PBE+U gives FeZn3Ge2O8 (P21/c) a magnetization M of 0.29 μ_B/atom. GFN1-xTB (tight binding) gives ordered WS1.25Se0.75 (Cm) (ordered Cm structure with 40% unlike-atom pairs) an energy difference ΔE with respect to the Cm arrangement having 50% dissimilar-atom pairs of 3.131 meV atom⁻¹. SCAN predicts that BaNb3O9Sr2 (P4/mmm) (+1.6% equibiaxial strain in (110)) has an average DOS within approximately ±0.4 eV of the Fermi level of 0.249 states/eV per atom. HSE06@PBE predicts that AsGa3P2 (P3m1) (+4.5% shear deformation between [11-20] and [0001]) has a computed direct gap Eg,dir of 1.988 eV. MACE-MPA-0 (machine-learned potential) gives Al2Co2TiW (Imm2) a mean atomic volume of 13.3 Å³/atom. PBEsol predicts that a sheet of HgZnI4 has an in-plane ⟨Y2D⟩ of 17.83 N/m. PET-OMat-S (machine-learned potential) predicts that Sc4Te (P-42_1c) has a mean atomic volume of 25.0 Å³/atom. PBEsol gives ordered Hf0.25Ti0.75O2 (C222) (-3% biaxial strain parallel to (001), zero out-of-plane strain) an electron effective mass m* of 0.59 m_e. LDA gives GeSi2 (Cm) (-1% uniaxial strain along [100]) a computed direct gap Eg,dir of 0.353 eV. PBE predicts that N5Nb4V (I4/mmm) has a magnetization M of 0.13 μ_B/atom. PBEsol+D3 gives a 2D sheet of As2S3 (+1% in-plane uniaxial strain perpendicular to the shortest lattice vector) an EA of 3.76 eV. rev-vdW-DF2 gives Ge2Ta (I4/mmm) (+2% uniaxial deformation along [100]) (remark: without LO-TO splitting) a highest optical phonon frequency at Γ of 217 cm-1. Experiment gives O2Si (P6222) at ambient pressure a volume of 13.23 Å³/atom (diffraction). rigid-ion Morse (force field) gives high quartz (O2Si) (under 4 GPa) a mean atomic volume of 13.5 Å³/atom. PBE predicts that LaScO3 (P3m1) has a hole conductivity effective mass (directional harmonic mean) of 2.014 m_e. SevenNet-l3i5+D3(BJ) (machine-learned potential) gives ordered InSe0.5S0.5 (P-6m2) (+0.8% equibiaxial strain in (0001)) a total energy per atom referenced to zero strain of 1.011 meV atom⁻¹ and a mean in-plane stress σ∥ (positive = tensile) of 0.715 GPa. MACE-MPA-0 (machine-learned potential) predicts that CGe11 (P3m1) has a C44 of 31.25 GPa, a VRH Poisson's ratio of 0.273, an empirical Vickers hardness estimate of 5.498 GPa, a polycrystalline longitudinal elastic wave velocity vl of 4.737 km/s, a shear sound speed (polycrystalline) of 2.647 km/s and a θD from elastic constants of 315.0 K.